First-principles data

| Formula | Symmetry | System | measured | Method | Result |
|---|---|---|---|---|---|
| Si | Cmcm | - | Si (Fd-3m): volume 20.02 Å³/atom (300 K, diffraction) | PBEsol | volume 20.0 A^3/atom |
| W2Se3Te | #31 | sheet, thickness of 2 layers | - | LDA | hole effective mass (harmonic mean over directions) 0.418 m₀ |
| sphalerite-type CdTe | - | (110) surface plane, d_slab = 9.2 Å | ionisation energy 5.78 eV ((110) face, photothreshold) | PBEsol | VBM depth below vacuum 5.29 eV |
| η2-AlCu | C2/m | (100) surface, 3.9 Å film | - | PBEsol | E_vac − EF 4.42 eV |
| Ti5C2N3 | #12 | - | - | PBE | near-Fermi-level density of states (DOS, window half-width ≈ 0.4 eV) 0.337 states/eV per atom |
| PbSb2O6-type CaSb2O6 | #162 | (11-20) surface plane, d_slab = 10.5 Å | - | PBE+D3 | electron affinity 5.32 eV |
| SnGeSb2 | I-42d | (110) surface, 8.6 Å film | - | LDA | E_vac − EF 4.48 eV |
| GeSiC2 | #122 | - | - | SevenNet-l3i5 (machine-learned potential) | volume 11.3 A^3/atom |